[HSE06 hybrid DFT] trigonal CaMg5As4 (P-3m1): ΔE_f = -0.90 eV per atom
[DFT-LDA] Sc6Bi2SbS3 (C2/m), +1.6% uniaxial strain along [010]: density of electronic states g(E) within roughly 0.4 eV on either side of the Fermi level = 0.538 states/eV per atom, elastic strain energy = 1.260 meV atom⁻¹, axial stress under uniaxial loading (tensile positive) = 1.487 GPa
[DFT (PBEsol)] Rb2Sc2F4Br3Cl (I4mm): average ε_∞ = 2.986, directionally averaged long-wavelength refractive index = 1.728, optical anisotropy Δn (n_e − n_o) = 0.194
[DFT (PBEsol)] monoclinic Li2HgGeS2Se2 (C2): effective mass of electrons = 0.17 m_0
[DFT-LDA] BaIr (P63/mmc): V/N = 28.5 Å³/atom
[DFT (PBEsol)] monoclinic ordered PbS0.25Te0.75 (C2/m) (remark: doubtful): average ε_∞ = 27.16, directionally averaged long-wavelength refractive index = 5.211
[HSE06 hybrid DFT] trigonal W2CrSi2C5 (P3m1), in the unit cell of W2HfSi2C5: calculated bandgap = 0.00 eV
[DFT-LDA] tetragonal AlP (P4_2/mnm): V/N = 21.1 Å³/atom
[r²SCAN+SOC] monoclinic ordered Mg0.25Cd0.75Te (C2/m): calculated bandgap = 0.00 eV
[r²SCAN+rVV10] monoclinic AlBN2 (Pm): softest optical mode frequency at q = 0 (negative if unstable) = 285.2 cm⁻¹, isotropic average of the lattice thermal conductivity tensor at 300 K = 73.44 W/m·K, mean κ_lat of the monoisotopic crystal at T = 300 K = 74.32 W/m·K
[PET-OMAD-S (machine-learned potential)] rhombohedral ordered ZnS0.6Te0.4 (R3m): ΔE_f = -0.59 eV per atom
[MACE-MPA-0 (machine-learned potential)] NiAs-type MgTe (P63/mmc), -3% biaxial strain in the (11-20) plane: elastic strain energy = 14.36 meV atom⁻¹, average in-plane stress (σ_xx + σ_yy)/2 (tensile > 0) = -2.928 GPa
[DFT-LDA] monoclinic BaSrCdB2O6 (Cm): calculated bandgap = 3.31 eV
[r²SCAN+D4] rhombohedral Li4AuBr5 (R3m): ΔE_f = -1.48 eV per atom
[DFT (PBEsol)] tetragonal ordered In0.5Al0.5P (P-4m2), +2% (001) biaxial strain (remark: without LO-TO splitting): highest Γ-point phonon frequency = 401 cm⁻¹
[DFT (PBEsol)] monoclinic VAl (P2_1/m): electrical resistivity at 300 K = 28.9 μΩ cm
[DFT-LDA] AlB2-type NbB2 (P6/mmm) (remark: without LO-TO splitting): highest Γ-point phonon frequency = 814 cm⁻¹
[DFT (PBEsol)] LiLaSe2 (R-3m): V/N = 24.9 Å³/atom
[HSE06 hybrid DFT] tetragonal YTi2Rh3 (P4/mmm), in the unit cell of YHf2Rh3: calculated bandgap = 0.00 eV
[HSE06 hybrid DFT] TiZr4 (R-3m): softest optical mode frequency at q = 0 (negative if unstable) = -113.9 cm⁻¹
[r2SCAN meta-GGA] tetragonal CaGe2Ir2 (I4/mmm): ab-plane electron-phonon resistivity at 300 K = 26.05 μΩ cm, phonon resistivity ρ_ph parallel to c at T = 300 K = 30.87 μΩ cm, electron-phonon interaction constant lambda = 0.774, electron MFP at 300 K = 3.962 nm
[HSE12s] rhombohedral ordered Ga0.5Al0.5N (R3m) (remark: without LO-TO splitting): highest Γ-point phonon frequency = 829 cm⁻¹
[r2SCAN meta-GGA] orthorhombic AlBP2 (Pmn2_1), +1.5% uniaxial strain parallel to [100]: largest B–ligand distance in the first coordination shell = 2.103 Å, average lateral strain = -0.196 %
[DFT (PBEsol)] tetragonal LaScTe (P4/nmm): softest optical mode frequency at q = 0 (negative if unstable) = 70.74 cm⁻¹, ab-plane electron-phonon resistivity at 300 K = 30.62 μΩ cm, phonon resistivity ρ_ph parallel to c at T = 300 K = 58.63 μΩ cm, electron-phonon interaction constant lambda = 0.233, electron MFP at 300 K = 5.935 nm
[vdW-DF3-opt1] AgCuCdSnSe4 (I-4) (remark: doubtful: it includes the strain energy of another functional's geometry): ΔE_f = -0.30 eV per atom
[GFN1-xTB (tight binding)] tetragonal InGaAsP (P-4m2): V/N = 24.5 Å³/atom
[HSE06 hybrid DFT] monoclinic CdMgZnSSe2 (Cc), -0.75% uniaxial strain parallel to [010]: calculated bandgap = 2.70 eV
[DFT-LDA] monoclinic MgMn3SeSTe2 (Pm) (remark: not the ground state): net magnetization = 1.87 μB/atom
[DFT-LDA] Ca2Ta2O7 (C2/m) (remark: doubtful: it includes the strain energy of another functional's geometry): ΔE_f = -3.36 eV per atom
[r2SCAN meta-GGA] Ti4CuZn (P4/mmm): ρ = 5.671 g/cm³, mean NN distance = 2.722 Å, unit-cell parameter a = 2.954 Å, c lattice constant = 10.75 Å, Cu-site bond length averaged over the 8 nearest neighbours = 2.694 Å
[HSE12] monoclinic PbSnSeTe (P2/m): calculated bandgap = 0.20 eV
[r2SCAN meta-GGA] tetragonal WIr (P4/mmm): V/N = 15.0 Å³/atom; vs experiment: WIr (Pmma): volume 14.78 Å³/atom (diffraction)